Calculated properties

PBE+U gives V7HgO12 [C2/m, no. 12] a largest local magnetic moment (spin contribution) of 1.930 Bohr magnetons.

GGA-PBEsol gives cubic perovskite potassium manganese fluoride (alternating spin-up and spin-down (110) planes) a largest local magnetic moment (spin contribution) of 4.092 Bohr magnetons and an E − EFM (FM-initialized reference) of -60.67 meV per Mn atom. In the lab, KMnF3 (perovskite, Pm-3m) shows an ordered moment of 5.1 μB (for Mn, neutron diffraction).

GGA-PBEsol gives CdMnPI [Cm, no. 8] (-1% (001) biaxial strain) a largest local magnetic moment (spin contribution) of 3.184 Bohr magnetons, a strain energy Es of 0.751 meV/atom and an average of the two in-plane principal stresses (tension taken as positive) of -0.518 GPa.

PBE+U predicts that CdFeF4 [I4/mcm, no. 140] has a largest local magnetic moment (spin contribution) of 3.790 Bohr magnetons.

GGA-PBE gives MnNi3C3 [Pnma] a largest local magnetic moment (spin contribution) of 2.820 Bohr magnetons.

HSE predicts that VOCl [Pmmn] has a largest local magnetic moment (spin contribution) of 1.879 Bohr magnetons. Experiment gives VOCl (Pmmn) an ordered moment of 1.3 μB (for V, 2 K, neutron powder diffraction).

r2SCAN+D4 gives gadolinium bismuthide (GdBi) [Fm-3m, no. 225] a largest local magnetic moment (spin contribution) of 6.795 Bohr magnetons.

r²SCAN predicts that AuVO2 [Ama2, no. 40] has a largest local magnetic moment (spin contribution) of 1.840 Bohr magnetons.

HSE03 predicts that NaFeO2 [R-3m] (+1.6% uniaxial strain along [0001]) (remark: doubtful: the run may have ended in a false, metastable or unconverged electronic or spin state) has a largest local magnetic moment (spin contribution) of 0.912 Bohr magnetons. Experimentally, unstrained NaFeO2 (β, Pna21) has an ordered moment of 4.2 μB (for Fe, 290 K).

GGA-PBE gives MnRuP [Pnma, no. 62] a largest local magnetic moment (spin contribution) of 3.230 Bohr magnetons.

GGA-PBEsol gives CdMnS2 [Cm, no. 8] (uniaxial strain ∥ [100]: +2.4%, transverse dimensions constant) a largest local magnetic moment (spin contribution) of 4.286 Bohr magnetons, a strain energy Es of 3.311 meV/atom and an applied uniaxial stress (σ > 0 for tension) of 2.037 GPa.

GGA-PBE gives Nd2ZnO4 [I4/mmm, no. 139] a largest local magnetic moment (spin contribution) of 2.896 Bohr magnetons.

PBE+U predicts that AgCrMnO4 [Cmcm, no. 63] has a largest local magnetic moment (spin contribution) of 4.570 Bohr magnetons.

GGA-PBEsol gives LiCrPBr [P3m1, no. 156] (+1.5% (0001) biaxial strain) a largest local magnetic moment (spin contribution) of 2.943 Bohr magnetons, a strain energy Es of 2.899 meV/atom and an average of the two in-plane principal stresses (tension taken as positive) of 1.828 GPa.

GGA-PBE predicts that BaNi4Sb6 [C2/c, no. 15] has a largest local magnetic moment (spin contribution) of 0.000 Bohr magnetons.

r²SCAN predicts that LiFeGaF6 [P321] has a largest local magnetic moment (spin contribution) of 3.720 Bohr magnetons.

r²SCAN gives zinc manganite (ZnMn2O4) [I41/a, no. 88] (remark: not the ground state) a largest local magnetic moment (spin contribution) of 3.732 Bohr magnetons.

r²SCAN predicts that Ba2FeNbO6 [Fm-3m] has a largest local magnetic moment (spin contribution) of 3.962 Bohr magnetons and an energy relative to the P4/mmm phase of -34.67 meV/atom.

PBEsol+U gives ZnNi3O4 [R-3m] (+1% biaxial strain in the (0001) plane) a largest local magnetic moment (spin contribution) of 1.707 Bohr magnetons.

PBE+U predicts that EuMgSi [Pnma, no. 62] has a largest local magnetic moment (spin contribution) of 6.740 Bohr magnetons. Measurements on EuMgSi (Pnma) find an ordered moment of 6.74 μB (for Eu, 5.5 K, neutron powder diffraction).

PBE+U gives Eu2RhIn6Pb2 [P4/mmm] a largest local magnetic moment (spin contribution) of 6.730 Bohr magnetons.

HSE predicts that TiVO4 [Pmn21, no. 31] (same cell size and shape as TiMnO4) has a largest local magnetic moment (spin contribution) of 0.800 Bohr magnetons.

r²SCAN predicts that Cs3Mn2FeF9 [P63/mmc, no. 194] has a largest local magnetic moment (spin contribution) of 4.600 Bohr magnetons.

r²SCAN predicts that FeCo2O4 [Imma, no. 74] has a largest local magnetic moment (spin contribution) of 4.080 Bohr magnetons.

PBE+U predicts that MnVFeO4 [C2/c] has a largest local magnetic moment (spin contribution) of 3.900 Bohr magnetons.

r²SCAN gives Li3Fe4CdO8 [C2/m, no. 12] a largest local magnetic moment (spin contribution) of 4.080 Bohr magnetons.

PBE+U predicts that K2Mn2Ta4O13 [C2/m] has a largest local magnetic moment (spin contribution) of 4.600 Bohr magnetons.

PW91 predicts that GdBi2O4Br [P4/mmm, no. 123] has a largest local magnetic moment (spin contribution) of 6.920 Bohr magnetons.

PBE+U predicts that KBaCoO3 [Cmce, no. 64] has a largest local magnetic moment (spin contribution) of 2.860 Bohr magnetons.

GGA-PBE gives BaRuO2Se [P4/mmm, no. 123] (at a pressure of 15 GPa) (remark: doubtful) a largest local magnetic moment (spin contribution) of 1.019 Bohr magnetons.

DFT-LDA gives MnFe2Al [I4/mmm, no. 139] a largest local magnetic moment (spin contribution) of 2.029 Bohr magnetons.

DFT-LDA gives pyrophanite (manganese titanate) [R-3, no. 148] (applied [1-100]–[11-20] shear of +3.38%) a largest local magnetic moment (spin contribution) of 4.570 Bohr magnetons. Experiment gives unstrained MnTiO3 (R-3) an ordered moment of 4.55 μB (powder, for Mn, 4.2 K, neutron diffraction).